Computed values

## RuNiSi4 in #166
WC results
average DOS within approximately ±0.2 eV of the Fermi level: 0.345 states/eV per atom

## HfWO5 in I4mm
hybrid DFT (HSE06) results
calculated Eg^dir: 2.938 eV

## CO2 (carbon dioxide) in #155
SevenNet-l3i5+D3(BJ) (machine-learned potential) results
V/N: 9 A^3/atom
expt.: CO2 (Pa-3): volume 14.82 Å³/atom (150 K, diffraction)

## Nb2S2SeTe in P3m1, P3m1 order with 27% unlike pairs
optB86b-vdW results
remark: doubtful: it includes the strain energy of another functional's geometry
total energy minus that of the P3m1 configuration in which 23% of pairs are unlike: -4.444 meV atom⁻¹

## LiInHf2O6 in Pmm2
DFT-PBEsol results
electron effective mass m*: 0.54 mₑ

## Ti2Pt2SiGe in P-4m2
DFT-PBEsol results
remark: doubtful
electron effective mass m*: 0.54 mₑ

## Mo3ReS8 in Imm2, -1% biaxial strain in the (010) plane
GFN1-xTB (tight binding) results
remark: doubtful: it relaxed to a cell whose proportions differ from the given one's by over 8%
V/N: 17 A^3/atom

## Ti2V2Si3Ge in #6
MACE-MPA-0 (machine-learned potential) results
shear modulus (VRH average): 90.69 GPa
Hill Young's modulus EH: 224.7 GPa
Poisson's ratio νH in the Hill approximation: 0.239
polycrystalline longitudinal elastic wave velocity vl: 7.146 km/s
transverse acoustic velocity vT in polycrystalline form: 4.185 km/s
ΘD (elastic): 570.4 K

## Zr4Cr2C3N3 in #99, spins alternating (100) planes
DFT-PBE results
V/N: 12 A^3/atom

## LuNbO4 (lutetium orthoniobate) in #13
MACE-MPA-0+D3(BJ) (machine-learned potential) results
V/N: 12 A^3/atom

## Y2Mn2O7 in #227, -2.25% uniaxial strain along [001], other dimensions held
DFT-PBEsol results
magnetization M: 0.5 μB per atom
expt.: unstrained Y2Mn2O7 (Fd-3m): saturation moment per atom 0.4818 μB (powder, 5 K, magnetization versus field)

## H2TaBiS6 in #146
DFT (LDA) results
V/N: 17 A^3/atom

## W6Mo in #69, +2% biaxial strain in the (010) plane, other dimensions held
DFT-PBEsol results
average DOS within approximately ±0.2 eV of the Fermi level: 0.507 states/eV per atom
E_strain: 26.75 meV atom⁻¹
mean in-plane stress σ∥ (positive = tensile): 13.22 GPa

## Ga3SbN4 in P-43m
GFN1-xTB (tight binding) results
V/N: 14 A^3/atom

## ZrNiP in #189
SevenNet-l3i5 (machine-learned potential) results
lowest zone-center optical phonon frequency (negative if imaginary): 107.9 cm^-1

## Ba2FeTaO6 (barium iron tantalate) in #123
DFT-PBEsol results
remark: not the ground state; doubtful: it includes the strain energy of another functional's geometry
heat of formation: -2.6 eV per atom

## PbAl2ZrO6 in #155
DFT-PBE results
hole effective mass mh* harmonically averaged over directions: 1.374 mₑ

## 1T-stannic selenide in #164, +1.5% uniaxial strain along [11-20]
PBE+D3(BJ) results
V/N: 26 A^3/atom
expt.: unstrained SnSe2 (P-3m1): volume 25.73 Å³/atom (diffraction)

## AlAs (aluminium arsenide), +1.6% biaxial strain in the (110) plane, other dimensions held
DFT-PBEsol results
remark: doubtful
electron effective mass m*: 0.32 mₑ
expt.: unstrained AlAs (zinc blende, F-43m): electron mass 0.71 m_e (density-of-states)

## GaInBN3 in #156
DFT (r2SCAN) results
hole effective mass mh* harmonically averaged over directions: 0.379 mₑ

## SnGeSi2O8 in #47
DFT-PBE results
remark: without LO-TO splitting
highest phonon wavenumber at q = 0 (without LO–TO splitting): 880 cm^-1

## Ga4PAs3 in #160, -4.5% uniaxial strain along [0001], other dimensions held
LAK results
calculated band gap: 1.1 eV
expt.: Ga4PAs3 (alloy, F-43m): band gap 1.72 eV (film, photoluminescence)

## CsLaTe2 in R-3m
DFT-PBEsol results
V/N: 42 A^3/atom

## Zn2SeTe in #156
Stillinger-Weber (force field) results
shear modulus (VRH average): 32.72 GPa
Hill Young's modulus EH: 86.15 GPa
elastic tensor component C11: 132.3 GPa
elastic tensor component C12: 63.27 GPa
elastic tensor component C13: 49.14 GPa
elastic tensor component C33: 118.8 GPa

## Ge4SSe7 in P3m1
DFT-PBEsol results
remark: doubtful: it includes the strain energy of another functional's geometry
heat of formation: -0.2 eV per atom

## chalcopyrite beryllium silicon nitride, +1.6% uniaxial strain along [001]
DFT-PBEsol results
lowest zone-center optical phonon frequency (negative if imaginary): 429.4 cm^-1
one-third of the trace of the high-frequency dielectric tensor: 4.626
long-wavelength index of refraction (isotropic average): 2.151
ne − no: 0.017

## GaAlPAs in P3m1, +1% biaxial strain in the (0001) plane
GLLB-SC results
electron effective mass m*: 0.17 mₑ

## Ge2ZrTiO6 in #123
MACE-MPA-0 (machine-learned potential) results
V/N: 13 A^3/atom

## In3NSb2 in #71, at 4.5 GPa
r²SCAN+D4 results
average DOS within approximately ±0.2 eV of the Fermi level: 0.289 states/eV per atom

## TaWTe4, sheet
DFT (LDA) results
average DOS within approximately ±0.2 eV of the Fermi level: 0.673 states/eV per atom

## Cd2HgF6 in #71
rSCAN results
remark: doubtful: it includes the strain energy of another functional's geometry
heat of formation: -2.2 eV per atom

## TaW2N3 in P-6m2
PET-OMat-S (machine-learned potential) results
remark: without LO-TO splitting
highest phonon wavenumber at q = 0 (without LO–TO splitting): 485 cm^-1